CuC4N10H10Cl2 (P-1): theory against experiment

Volume
- calculated, r²SCAN+rVV10: 9.9 Å³/atom
- measured: 10.47 Å³/atom (295 K, diffraction)